Simulation summary

monoclinic Hg2Zn2S3Te in Cm by TM (remark: doubtful: the gap is so narrow that the bands may be inverted) → hole conductivity effective mass (directional harmonic mean) 0.114 m₀
tetragonal Hf4Pt4TlInSb2 in I-4 by r2SCAN → unit cell dimension a 6.345 Å, cell length c 12.73 Å, density 13.33 g cm⁻³, mean NN distance 2.734 Å
monoclinic PbCd3S4 in Pm by HSE06+BSE → median energy of optical transitions 4.760 eV
tetragonal Ni6AlTe2 in I4mm by PBEsol → E_f -0.31 eV per atom
orthorhombic Pb2CdSnTe4 in Cccm, under uniaxial strain of -1.6% in the [100] direction by r2SCAN → unit cell dimension a 8.873 Å, cell parameter along the b axis 12.78 Å, cell length c 9.103 Å, density 7.441 g cm⁻³, mean NN distance 3.137 Å, shortest Sn nearest-neighbour distance 3.153 Å
tetragonal Co3Pt in I4/mmm, under uniaxial strain of -3% in the [001] direction by BEEF-vdW → net magnetic moment μ 1.38 μB per atom
YNiCu in Pmma by HSE06 → Debye temperature from elastic constants 235.5 K
monoclinic Ba2Ir3O8 in C2/m, +2.4% isotropic strain within the (001) plane by EV93 → theoretical band gap 0.00 eV
orthorhombic CdAlCl5 in Immm by PET-MAD-S 1.6 (machine-learned potential) (remark: without LO-TO splitting) → top zone-centre optical mode 342 1/cm
Rb2MgZnF6 in Fm-3m, on the lattice of Rb2MgCdF6 by TPSSh → theoretical direct band gap 6.609 eV
monoclinic C5H4N2Se2 in P2_1/m, +2% (010) biaxial strain, out-of-plane dimension fixed by r²SCAN+D3(BJ) → theoretical band gap 0.00 eV
Ta2WCo9 in R3m by EAM (force field) → Hill-averaged shear modulus GH 47.89 GPa, Hill Young's modulus EH 133.6 GPa, stiffness matrix element C11 285.3 GPa, stiffness matrix element C12 225.7 GPa, stiffness matrix element C13 139.0 GPa, stiffness matrix element C33 336.0 GPa
rhombohedral PbHfS3 in R3c, -2.4% isotropic strain within the (0001) plane by r2SCAN → average electron effective mass 0.40 m₀
K3FeO4 in I4/mmm by HSE03 → atomic volume 17.9 Å³/atom; vs experimental value: K3FeO4 (Pnma): volume = 17.15 Å³/atom (diffraction)
tetragonal In9SnBi2 in P4/mmm, +1% isotropic strain within the (001) plane by r2SCAN → unit cell dimension a 4.633 Å, cell length c 15.71 Å, density 7.729 g cm⁻³, mean NN distance 3.278 Å, shortest Sn nearest-neighbour distance 3.276 Å, maximum first-shell bond length around tin 3.417 Å
trigonal AgNi8CuSn2 in P3m1 by HSE06 → atomic volume 12.6 Å³/atom